First-principles data

Q: What does HLE16 give for rhombohedral Pb5S2Se2Te [R3m] (-1% uniaxial strain along [0001])?
A: The theoretical smallest direct gap is 1.429 eV.

Task: estimate the PBEsol result for KTlH2F4 [I422].
Answer: theoretical smallest direct gap 5.130 eV

Task: estimate the DD-RSH-CAM result for monoclinic MgLa2GeO6 [C2/m].
Answer: theoretical smallest direct gap 6.770 eV

Q: What does DD-RSH-CAM give for pyrochlore Lu2Ti2O7 (-0.5% uniaxial strain along [001])?
A: The theoretical smallest direct gap is 5.492 eV.

Experimentally, unstrained ZrS3 (ZrSe3 type, P21/m) has a smallest direct gap of 2.57 eV (single crystal, E perpendicular to b, optical absorption).
Task: estimate the r2SCAN+D3(BJ) result for ZrS3 [P21/m] (-1.2% biaxial strain in the (001) plane).
Answer: theoretical smallest direct gap 1.433 eV

Q: What does HSE12s give for wolframite-type ScTaO4 [P2/c] (+0.75% biaxial strain in the (010) plane)?
A: The theoretical smallest direct gap is 6.137 eV, the energy relative to the unstrained cell is 1.454 meV/atom and the mean in-plane stress, positive in tension is 2.694 GPa.

Q: What does B3LYP+SOC give for trigonal Cu3Al3SeS5 [P31m]?
A: The theoretical smallest direct gap is 0.857 eV.

Q: What does r2SCAN0 give for Ba4Hf3O10 [I4/mmm] (at 4 GPa)?
A: The theoretical smallest direct gap is 6.444 eV.

Task: estimate the B1WC result for tetragonal ordered K2S0.5Se0.5 [P4/mmm].
Answer: theoretical smallest direct gap 3.200 eV

Task: estimate the PBE0 result for rhombohedral CsKYInCl6 [R3].
Answer: theoretical smallest direct gap 5.090 eV

Experiment gives GaTe (C2/m) a band gap of 1.66 eV (monoclinic layered, photoluminescence).
Task: estimate the HSEsol result for monoclinic GaTe.
Answer: theoretical smallest direct gap 1.570 eV

Q: What does HISS+SOC give for orthorhombic Cd3Hg2S4Te [Imm2] (+3% biaxial strain in the (100) plane)?
A: The theoretical smallest direct gap is 0.651 eV, the energy relative to the unstrained cell is 14.07 meV/atom and the mean in-plane stress, positive in tension is 2.849 GPa.

Q: What does evGW0@PBEsol give for trigonal Ca2MgS3 [P-3m1]?
A: The theoretical smallest direct gap is 5.209 eV.

As measured, ZnS (zinc blende, F-43m) has a band gap of 3.7 eV.
Task: estimate the optB88-vdW result for 15R-ZnS.
Answer: theoretical smallest direct gap 2.093 eV

Task: estimate the TASK result for monoclinic Rb2KInBr4 [P2/m] (+2% uniaxial strain along [001], other dimensions held).
Answer: theoretical smallest direct gap 5.055 eV

Q: What does HSE06 give for triclinic Na3LiH4S4 [P1]?
A: The theoretical smallest direct gap is 4.441 eV.

Q: What does HISS give for rhombohedral Pb4MgS5 [R-3m] (at 1 GPa)?
A: The theoretical smallest direct gap is 1.188 eV.

Experimentally, unstrained Al2Se3 (α, monoclinic, Cc) has a band gap of 3.1 eV.
Task: estimate the r2SCAN result for monoclinic Al2Se3 [Cc] (-1% biaxial strain in the (001) plane).
Answer: theoretical smallest direct gap 2.552 eV

Task: estimate the PBEsol result for tetragonal RbBe4As3 [P4/mmm] (on the lattice of KBe4As3).
Answer: theoretical smallest direct gap 0.686 eV

When Al0.5In0.5N (alloy, wurtzite, P63mc) is measured, the optical gap is 2.56 eV (film, sputtered on sapphire, degenerate n-type 10^20-10^21 cm-3, Burstein-Moss shifted).
Q: What does MN15 give for InAlN2 [P3m1]?
A: The theoretical smallest direct gap is 3.718 eV.

Task: estimate the evGW0@PBEsol result for SrCaZrPbO6 [R3] (+1.6% uniaxial strain along [1-100], other dimensions held).
Answer: theoretical smallest direct gap 3.769 eV

In experiments on SrZn2P2 (P-3m1) at ambient pressure, the smallest direct gap is 1.89 eV (powder, diffuse reflectance).
Q: What does HSE06@PBE give for trigonal SrZn2P2 [P-3m1] (at 6 GPa)?
A: The theoretical smallest direct gap is 1.989 eV.

Task: estimate the RS-DDH result for monoclinic NaAl2S3I [Cm] (on the lattice of AgAl2S3I).
Answer: theoretical smallest direct gap 4.060 eV

Task: estimate the HSE06 result for trigonal CsLiGeF6 [P312] (on the lattice of RbLiGeF6).
Answer: theoretical smallest direct gap 8.553 eV